Q: What does r²SCAN give for RuRh2Ag intermetallic (P3m1, trigonal) (on the lattice of RuCo2Ag) (remark: without LO-TO splitting)?
A: The highest Γ-point phonon frequency is 304 cm-1.

Task: estimate the r2SCAN+D3(BJ) result for skippenite (Bi2Se2Te) (R-3m) (remark: without LO-TO splitting).
Answer: highest Γ-point phonon frequency 172 cm-1
When it is measured, the highest zone-centre phonon is 159 cm⁻¹ (rhombohedral tetradymite-type, 300 K, polarised micro-Raman).

Q: What does PBEsol give for LuAP (LuAlO3) (Pmc21, orthorhombic) (remark: without LO-TO splitting)?
A: The highest Γ-point phonon frequency is 831 cm-1.

Task: estimate the PBEsol result for LiZn2GaMg intermetallic (I-4m2, tetragonal) (remark: without LO-TO splitting).
Answer: highest Γ-point phonon frequency 268 cm-1

Q: What does SevenNet-l3i5 (machine-learned potential) give for SrPd2Al3 intermetallic (P6/mmm, hexagonal) (on the lattice of SrCu2Al3) (remark: without LO-TO splitting)?
A: The highest Γ-point phonon frequency is 368 cm-1.

Task: estimate the r²SCAN result for Al1 In1 O6 Sn1 Sr1 (R3, rhombohedral) (+2% biaxial strain in the (11-20) plane) (remark: without LO-TO splitting).
Answer: highest Γ-point phonon frequency 589 cm-1

Task: estimate the PBEsol result for ordered In0.25Al0.75As (P-43m, cubic) (remark: without LO-TO splitting).
Answer: highest Γ-point phonon frequency 360 cm-1

Task: estimate the rVV10 result for Mo1 S2 Se6 Ti2 W1 (Pmm2, orthorhombic) (+2% biaxial strain in the (010) plane) (remark: without LO-TO splitting).
Answer: highest Γ-point phonon frequency 358 cm-1

Task: estimate the PBEsol result for beryllium selenide (BeSe) (P42/mnm, tetragonal) (remark: without LO-TO splitting).
Answer: highest Γ-point phonon frequency 566 cm-1
In experiments on BeSe (F-43m), the highest zone-centre phonon is 501 cm⁻¹ (film, Raman scattering).

Task: estimate the HSE06 result for NaLi2MoF6 (sodium lithium molybdenum fluoride) (R-3, rhombohedral) (+3% uniaxial strain along [0001], other dimensions held) (remark: without LO-TO splitting).
Answer: highest Γ-point phonon frequency 523 cm-1

Task: estimate the PBEsol result for Ge1 Te1 Zr1 (P4/nmm, tetragonal) (remark: without LO-TO splitting).
Answer: highest Γ-point phonon frequency 239 cm-1

Task: estimate the LDA result for Cs1 Ge1 I6 Sb1 (P312, trigonal) (at 4 GPa) (remark: without LO-TO splitting).
Answer: highest Γ-point phonon frequency 190 cm-1

Q: What does r²SCAN give for BaAuO2 (P63/mmc) (remark: without LO-TO splitting)?
A: The highest Γ-point phonon frequency is 695 cm-1.

Task: estimate the r²SCAN result for L12 CrPd3 (remark: not the ground state; without LO-TO splitting).
Answer: highest Γ-point phonon frequency 218 cm-1

Q: What does PBEsol give for BaCaRh2Ge2 (barium calcium rhodium germanide) (P4mm, tetragonal) (remark: without LO-TO splitting)?
A: The highest Γ-point phonon frequency is 252 cm-1.

Task: estimate the SevenNet-0 (machine-learned potential) result for Mg5InGa (P4/mmm) (remark: without LO-TO splitting).
Answer: highest Γ-point phonon frequency 218 cm-1